Simulation summary

triclinic YCuW₂O₈ in No. 2 by r²SCAN => mean atomic volume 13 Å^3/atom; vs measured: YCuW2O8 (P1): volume 12.59 Å³/atom (diffraction)